Relaxed structures from a DFT study of Co on Ge's site in GeO2 (P42/mnm)

They can include metastable forms and reference structures, such as a clean host or a free molecule. Learned potentials proposed many of the starting structures, and made any amorphous part.

A periodic cell (CoGe31O64, charge -1), relaxed in DD-RSH-CAM with forces of up to 0.16 eV/Å left:
96
Lattice="0 8.8233 -5.7402 8.8233 0 -5.7402 -8.8233 0 -5.7402" pbc="T T T"
O 0.857 7.967 -15.763
O 1.356 5.762 -14.345
O -1.36 7.465 -14.348
O 3.061 7.468 -14.346
O 0.846 3.565 -12.917
O -0.854 5.263 -12.916
Ge -2.208 6.616 -12.922
Ge 2.203 6.621 -12.915
O -3.562 7.971 -12.916
O 0.85 7.974 -12.915
O 5.258 7.978 -12.917
O -1.355 3.06 -11.481
Ge -0.006 4.407 -11.482
O -3.056 5.768 -11.482
O 1.352 5.766 -11.482
O -5.766 7.47 -11.481
O -1.359 7.466 -11.482
O 3.057 7.472 -11.482
Ge -4.418 8.819 -11.482
Ge 2.193 2.194 -10.055
Ge 6.63 6.631 -10.056
O -0.857 0.859 -10.023
Ge -2.178 2.179 -10.047
O -3.558 3.559 -10.046
O 0.846 3.565 -10.046
O 5.262 3.561 -10.049
O -5.266 5.267 -10.046
O -0.853 5.263 -10.047
O 3.56 5.264 -10.049
Ge -6.647 6.647 -10.046
Ge -2.209 6.616 -10.042
Ge 2.202 6.621 -10.049
O -3.562 7.971 -10.047
O 0.849 7.974 -10.048
O 5.258 7.978 -10.046
Ge -0.001 0.001 -8.638
O -3.062 1.358 -8.605
O 1.359 1.36 -8.607
O -5.767 3.058 -8.608
O -1.358 3.063 -8.605
O 3.056 3.058 -8.616
Ge -4.412 4.413 -8.615
Ge 0 4.413 -8.611
Ge 4.411 4.413 -8.609
O -3.057 5.767 -8.607
O 1.357 5.763 -8.618
O 5.766 5.767 -8.616
O -1.361 7.465 -8.616
O 3.06 7.467 -8.618
O -5.26 0.848 -7.177
O -0.851 0.852 -7.175
O 3.561 0.855 -7.176
Ge -6.631 2.194 -7.168
Ge -2.204 2.204 -7.175
Ge 2.207 2.209 -7.182
Ge 6.645 2.179 -7.176
O -3.561 3.561 -7.175
O 0.853 3.562 -7.176
O 5.265 3.559 -7.177
O -5.264 5.264 -7.175
O -0.847 5.261 -7.177
O 3.558 5.266 -7.178
Ge -2.194 6.631 -7.168
Ge 2.177 6.647 -7.176
O 0.857 7.967 -7.2
Ge -0.001 0.001 -5.742
Ge 4.416 0.006 -5.742
O -7.46 1.365 -5.742
O -3.058 1.353 -5.742
O 1.358 1.359 -5.741
O 5.764 1.355 -5.741
O -5.766 3.059 -5.741
O -1.353 3.059 -5.742
O 3.055 3.057 -5.742
Ge -4.412 4.412 -5.742
Ge 0.005 4.418 -5.742
Ge 4.411 4.413 -5.741
O -3.059 5.766 -5.741
O 1.354 5.766 -5.741
O -1.364 7.461 -5.742
O -5.259 0.848 -4.306
O -0.85 0.851 -4.308
O 3.561 0.854 -4.307
Ge -2.204 2.204 -4.309
Ge 2.208 2.209 -4.301
O 0.852 3.562 -4.307
O -0.847 5.26 -4.306
Ge -4.412 0.001 -2.871
Ge 4.411 0.001 -2.871
O -3.061 1.359 -2.878
O 1.359 1.36 -2.876
O -1.358 3.062 -2.878
Ge -0.001 4.412 -2.872
Ge -0.001 0.001 -2.845
O -0.858 0.859 -1.46
Co 0 0.001 -0.001

A periodic cell (CoGe31O64, charge -1, net moment 4 μB), relaxed in DD-RSH-CAM with forces of up to 0.12 eV/Å left:
96
Lattice="0 8.8233 -5.7402 8.8233 0 -5.7402 -8.8233 0 -5.7402" pbc="T T T"
O 0.875 7.949 -15.708
O -1.365 7.46 -14.346
O 0.847 3.563 -12.918
O -0.854 5.261 -12.914
Ge -2.209 6.616 -12.92
Ge 2.204 6.62 -12.914
O -3.564 7.97 -12.914
O 0.849 7.975 -12.907
O 5.261 7.977 -12.919
O -1.351 3.054 -11.481
Ge -0.004 4.405 -11.482
O -3.057 5.768 -11.482
O 1.355 5.764 -11.482
O -5.771 7.474 -11.481
O -1.361 7.465 -11.482
O 3.06 7.469 -11.482
Ge -4.42 8.821 -11.482
Ge 2.207 2.208 -10.052
Ge 2.204 6.62 -10.05
Ge 6.616 6.617 -10.053
O 0.848 7.975 -10.057
O -0.876 0.877 -9.968
Ge -2.183 2.184 -10.038
O -3.559 3.559 -10.047
O 0.847 3.563 -10.045
O 5.262 3.561 -10.046
O -5.266 5.266 -10.047
O -0.854 5.261 -10.049
O 3.56 5.264 -10.046
Ge -6.641 6.642 -10.037
Ge -2.209 6.616 -10.043
O -3.564 7.971 -10.049
O 5.26 7.977 -10.045
Ge -0.001 0.001 -8.619
O -3.076 1.367 -8.599
O 1.364 1.365 -8.605
O 5.748 1.367 -8.625
O -5.764 3.062 -8.61
O -1.366 3.077 -8.599
O 3.06 3.062 -8.614
O 7.456 3.076 -8.625
Ge -4.412 4.413 -8.616
Ge 0 4.413 -8.611
Ge 4.411 4.413 -8.608
O -7.458 5.748 -8.599
O 1.366 5.749 -8.625
O -3.061 5.764 -8.609
O 5.763 5.764 -8.614
O -5.748 7.459 -8.599
O -1.366 7.46 -8.618
O 3.075 7.458 -8.625
O 0.875 7.948 -7.256
O -5.262 0.849 -7.178
O -0.85 0.851 -7.167
O 3.563 0.855 -7.174
Ge -6.617 2.208 -7.171
Ge -2.206 2.206 -7.174
Ge 2.207 2.209 -7.18
Ge 6.64 2.184 -7.185
O -3.561 3.561 -7.177
O 0.853 3.564 -7.174
O 5.264 3.56 -7.176
O -5.264 5.264 -7.177
O -0.848 5.263 -7.179
O 3.558 5.266 -7.176
Ge -2.208 6.617 -7.17
Ge 2.182 6.642 -7.185
Ge -0.001 0.001 -5.742
Ge 4.419 0.005 -5.742
O -7.435 1.39 -5.742
O -3.061 1.356 -5.742
O 1.359 1.361 -5.741
O 5.77 1.351 -5.741
O -5.751 3.074 -5.741
O -1.356 3.062 -5.742
O 3.056 3.058 -5.742
Ge -4.412 4.412 -5.742
Ge 0.003 4.421 -5.742
Ge 4.411 4.413 -5.741
O -3.074 5.75 -5.741
O 1.35 5.772 -5.741
O -1.389 7.437 -5.742
O -5.262 0.849 -4.305
O -0.85 0.85 -4.317
O 3.563 0.855 -4.309
Ge -2.205 2.206 -4.311
Ge 2.208 2.21 -4.303
O 0.853 3.564 -4.309
O -0.849 5.262 -4.305
Ge -4.412 0.001 -2.871
Ge -0.001 0.001 -2.864
Ge 4.411 0.001 -2.871
O 1.364 1.365 -2.878
Ge -0.001 4.412 -2.872
O -0.876 0.877 -1.516
Co 0 0.001 -0.001
